When the calcium iridium silicide CaIr₂Si₂ (Pnma, #62) is calculated with DFT-r2SCAN, the bulk modulus B is 148 GPa.

We ran DFT-r2SCAN on the (101̄2) face of titanium gold oxide Ti₂AuO (P6₃/mmc, #194) and found that its surface energy σ is 1.42 J m-2.

When the (001) face of GeSb₇ (Pm, #6) is calculated with DFT-r2SCAN, the surface energy σ is 0.15 J m-2.

When the scandium tantalum sulfide ScTa₂S₄ (P2₁/m, #11) is calculated with DFT-r2SCAN, the bulk modulus B is 89 GPa.

When the (310) face of KBa₇Sc₄Nb₄O₂₄ (P4̄3m, #215) is calculated with DFT-PBEsol, the surface energy σ is 1.18 J m-2.

When Mg₄PoSe₃ (P3̄m1, #164) is calculated with DFT-r2SCAN, the shear modulus G is 39 GPa and the modulus of elasticity in tension is 96 GPa.

When the tantalum palladium telluride Ta₃Pd₅Te₂ (Amm2, #38) is calculated with DFT-r2SCAN, the shear modulus G is 30 GPa and the modulus of elasticity in tension is 75 GPa.

We ran DFT-HSE06 on Ba₄O(O₂)₃ (P4mm, #99) and found that its E_form is -2.03 eV per atom.

When CsOs₁₆Si₁₄Sb₂ (I4/mmm, #139) is calculated with DFT-r2SCAN, the E_form is -0.30 eV per atom.

We ran DFT-r2SCAN on Sc₃Cu₅ intermetallic (P6̄2m, #189) and found that its mass density is 5.85 g cm⁻³, its cohesive energy of the solid is 4.11 eV per atom and its DOS at the Fermi level is 0.579 per eV per atom.

When Mg4ThN4 (P2/c) is calculated with DFT-r2SCAN, the mass density is 4.90 g cm⁻³ and the cohesive energy of the solid is 4.44 eV per atom.

When the (100) face of NaMgSbO₄ (Pbcn, #60) is calculated with DFT-r2SCAN, the surface energy σ is 0.97 J m-2.

We ran DFT-r2SCAN on the (011) face of strontium copper silicide SrCu₂Si (Pmmn, #59) and found that its surface energy σ is 0.95 J m-2.

We ran DFT-r2SCAN on Rb2BaCu4O8 (C2/m) and found that its E_form is -1.25 eV per atom.

When the lithium lutetium copper selenide LiLu₂CuSe₄ (P2/m, #10) is calculated with r2SCAN+rVV10, the mass density is 6.95 g cm⁻³ and the cohesive energy of the solid is 4.83 eV per atom.

When La₃N₄H₃ (I4mm, #107) is calculated with DFT-r2SCAN, the mass density is 5.36 g cm⁻³ and the cohesive energy of the solid is 4.81 eV per atom.

We ran DFT-r2SCAN on SrCaFeAlO5 (P212121) and found that its total magnetic moment per atom is 0.00 μB/atom.

When thenardite-type Cd₂SiO₄ is calculated with DFT-r2SCAN, the total magnetic moment per atom is 0.00 μB/atom.

When AgSbO3 (Fd-3m) is calculated with DFT-r2SCAN, the total magnetic moment per atom is 0.00 μB/atom.

As measured, Ta5N6 (P63/mcm) has a volume of 10.92 Å³/atom (diffraction). When Ta5N6 (C2/m) is calculated with DFT-r2SCAN, the average volume per atom is 11.1 A^3/atom.

We ran DFT-r2SCAN on a neutral gallium vacancy (VGa) in Sc₈Ag₄Ga₃Sn intermetallic (P4/mmm, #123) and found that its vacancy-induced change in total magnetic moment is 0.00 Bohr magnetons.

We ran DFT-r2SCAN on Sc16Ge11I (P-4) and found that its average volume per atom is 20.4 A^3/atom.

We ran DFT-r2SCAN on the cesium lutetium hafnium oxide CsLuHf₂O₆ (R3̄, #148) and found that its average surface energy of the equilibrium crystal shape is 0.49 J m-2, its proportion of the equilibrium particle surface occupied by the dominant facet type is 56 %, its Wulff shape flatness is 3.32, its elongation of the Wulff polyhedron is 1, its sphericity of the Wulff shape is 0.73 and its energy of formation of a 5 nm nanocrystal is -3.324 eV per atom.

When ZrIrHg intermetallic (Cmcm, #63) is calculated with DFT (LDA), the mass density is 15.12 g cm⁻³, the decomposition energy ΔE_d (compound minus competing phases) is 81 meV atom⁻¹ and the DOS at the Fermi level is 0.33 per eV per atom.